Rb₂CsSiF₇ (P4/mbm); r2SCAN meta-GGA; V/N: 17.2 Å^3/atom [experimental value: volume = 17.59 Å³/atom (diffraction)]